At the MACE-MPA-0 (machine-learned potential) level, rock-salt thorium monocarbide (#225) shows a compression modulus of 138 GPa. In the lab, ThC (Fm-3m) shows a bulk modulus of 109 GPa. According to PBE, La2CoFeO6 (P4/mmm) has an a of 3.872 angstrom, a c-axis lattice parameter of 7.641 angstrom, a D_calc of 7.081 g cm⁻³ and a mean distance to the closest neighbouring atom of 2.073 angstrom. According to PBE, VSi2C2Sn (P3m1) (remark: doubtful: it includes the strain energy of another functional's geometry) has a ΔE_f of 0.6 eV per atom. According to PBE, WReS₃Te (#156) has a density of electronic states g(E) within roughly 0.2 eV on either side of the Fermi level of 0.419 states/eV per atom, a spin polarization near the Fermi level of 6.97 % and a maximum atom-resolved spin moment of 0.298 Bohr magnetons. According to PBE+D3(BJ), Mg6CuSn (Amm2) (+2% biaxial strain in the (001) plane) has a density of electronic states g(E) within roughly 0.2 eV on either side of the Fermi level of 0.358 states/eV per atom. According to Stillinger-Weber (force field), Zn₅HgSe₂Te₄ (#156) has a mean atomic volume of 27 Å^3/atom. At the SevenNet-l3i5 (machine-learned potential) level, W₂MoN₃ (#187) shows an elastic stiffness coefficient c44 of 69.74 GPa, a Poisson's ratio (Hill) of 0.380, a longitudinal sound velocity v_l (polycrystalline) of 6.146 km s⁻¹, a S-wave velocity of the polycrystalline material of 2.708 km s⁻¹ and a Debye temperature Θ_D from the average sound velocity of 417.0 K. At the GW (G₀W₀@PBE) level, alpha-aluminum hydride ((10-10) in-plane biaxial strain of -2.25%) shows a theoretical band-gap energy of 4.8 eV. In experiments on unstrained AlH3 (R-3c), the optical gap is 3.72 eV (powder, UV-vis diffuse reflectance absorption edge). According to r²SCAN, VNbO₄ (#65) has a magnetization M of 0.3 μB/atom. At the GFN1-xTB (tight binding) level, Ti₅C₂N₃ (#139) shows a mean atomic volume of 9 Å^3/atom. According to r²SCAN, MgZn4O5 (C2/m) (-1% biaxial strain in the (001) plane) has a theoretical band-gap energy of 2.1 eV. As measured, Mg0.2Zn0.8O (wurtzite, P63mc) has a band gap of 3.58 eV (film, 300 K, UV-Vis transmittance and reflectance). At the PBEsol level, ordered Mg₀.₅Zn₀.₅Al₂O₄ (#216) shows a mean atomic volume of 9 Å^3/atom. At the PET-OMat-S (machine-learned potential) level, InGaNSb (#156) ((0001) in-plane biaxial strain of -1%) shows a strain energy of 1.763 meV/atom and a mean in-plane normal stress in the tension-positive convention of -1.258 GPa. According to RPBE, indium phosphide (uniaxial strain ε = -0.75% along [110]) has an average electron effective mass of 0.05 mₑ. As measured, unstrained InP (cubic, F-43m) has an electron mass of 0.08 m_e. At the PBEsol level, BaHfGe₂O₇ (#74) shows a theoretical band-gap energy of 2.2 eV. At the PBE+D3(BJ) level, Sb2SSeTe (R3m) (-2.25% biaxial strain in the (0001) plane) (remark: without LO-TO splitting) shows a highest Γ-point phonon frequency of 219 cm-1.